Na<sub>4</sub>PtO<sub>4</sub> in I4/m; SevenNet-0 (machine-learned potential) (remark: without LO-TO splitting); highest zone-center phonon frequency 566 cm⁻¹
zinc silicon nitride (ZnSiN<sub>2</sub>) in R3m, +1.6% biaxial strain in the (0001) plane; PBE (remark: without LO-TO splitting); highest zone-center phonon frequency 969 cm⁻¹
strontium subnitride (Sr<sub>2</sub>N) in R-3m; WC (remark: without LO-TO splitting); highest zone-center phonon frequency 372 cm⁻¹
LiInPI in R3m; PET-OMat-S (machine-learned potential) (remark: without LO-TO splitting); highest zone-center phonon frequency 278 cm⁻¹
In<sub>6</sub>P<sub>5</sub>As in Cm; GFN1-xTB (tight binding) (remark: without LO-TO splitting); highest zone-center phonon frequency 343 cm⁻¹
ordered Sn<sub>0.5</sub>Si<sub>0.5</sub>O<sub>2</sub> in F-43m; PBE (remark: without LO-TO splitting); highest zone-center phonon frequency 1045 cm⁻¹
ordered AlP<sub>0.5</sub>As<sub>0.5</sub> in R3m; PBE (remark: without LO-TO splitting); highest zone-center phonon frequency 409 cm⁻¹
ordered Mg<sub>0.5</sub>Zn<sub>0.5</sub>O in P-4m2, +2.4% biaxial strain in the (100) plane; PBE (remark: without LO-TO splitting); highest zone-center phonon frequency 499 cm⁻¹
HYO2 in Pmn21; WC (remark: without LO-TO splitting); highest zone-center phonon frequency 2444 cm⁻¹
CsCl-type cobalt monosilicide; PBE (remark: without LO-TO splitting); highest zone-center phonon frequency 265 cm⁻¹ [experiment: CoSi (P213): highest zone-centre phonon 420 cm⁻¹ (single crystal, infrared reflectivity)]
Mg3ZnSe4 in P-43m; PBE (remark: without LO-TO splitting); highest zone-center phonon frequency 298 cm⁻¹
tin(II) selenide (SnSe), two-dimensional (2D) nanosheet; LDA (remark: without LO-TO splitting); highest zone-center phonon frequency 240 cm⁻¹
SnSi<sub>11</sub> in P-4m2, +3% biaxial strain in the (001) plane; PBEsol (remark: without LO-TO splitting); highest zone-center phonon frequency 466 cm⁻¹
LiGa<sub>3</sub> in Pm-3m, on the lattice of LiAl3; PET-MAD-S 1.6 (machine-learned potential) (remark: without LO-TO splitting); highest zone-center phonon frequency 324 cm⁻¹
zinc-blende Si<sub>0.5</sub>Ge<sub>0.5</sub>, at 4 GPa; GFN1-xTB (tight binding) (remark: without LO-TO splitting); highest zone-center phonon frequency 362 cm⁻¹ [experiment: Si0.5Ge0.5 (diamond-type random alloy, Fd-3m): highest zone-centre phonon 490 cm⁻¹ (film, 300 K, Raman scattering)]
RuCoNi<sub>2</sub>Si<sub>8</sub> in P4mm; PET-OMat-S (machine-learned potential) (remark: without LO-TO splitting); highest zone-center phonon frequency 375 cm⁻¹
rock-salt sodium bromide in Fm-3m; PW91 (remark: without LO-TO splitting); highest zone-center phonon frequency 126 cm⁻¹ [experiment: NaBr (Fm-3m): highest zone-centre phonon 135 cm⁻¹ (film, far-infrared transmission)]
TaWO<sub>4</sub> in Cmmm; PBEsol (remark: without LO-TO splitting); highest zone-center phonon frequency 726 cm⁻¹
ordered Ge<sub>0.5</sub>Si<sub>0.5</sub>O<sub>2</sub> in Cmmm, +3.38% shear strain between [001] and [100]; PBE+D3(BJ) (remark: without LO-TO splitting); highest zone-center phonon frequency 860 cm⁻¹
In<sub>6</sub>GaAlN<sub>8</sub> in P3m1; PET-OMat-S (machine-learned potential) (remark: without LO-TO splitting); highest zone-center phonon frequency 645 cm⁻¹
HgCdSTe in P3m1; Stillinger-Weber (force field) (remark: without LO-TO splitting); highest zone-center phonon frequency 347 cm⁻¹
ordered Sn<sub>0.125</sub>Si<sub>0.875</sub>C in P3m1; PBEsol (remark: without LO-TO splitting); highest zone-center phonon frequency 940 cm⁻¹
Sb<sub>2</sub>Se<sub>2</sub>Te, two-dimensional (2D) nanosheet, -3% biaxial strain in its plane; r2SCAN (remark: without LO-TO splitting); highest zone-center phonon frequency 214 cm⁻¹
aluminum monoselenide (AlSe) in I4/mcm; r2SCAN (remark: without LO-TO splitting); highest zone-center phonon frequency 430 cm⁻¹